First-principles data

Within Meep, on r2SCAN, Y9In3N2 (P-3m1) is found to have a wire-grid extinction ratio (ER) at λ = 193 nm of 11.8 dB and a WGP transmittance at 193 nm of 26 %. SrTeO3 (P2_1/c) was studied in r²SCAN, where its average volume per atom equals 17.2 A^3/atom. Experiment gives SrTeO3 (C2) a volume of 17.89 Å³/atom (295 K, diffraction).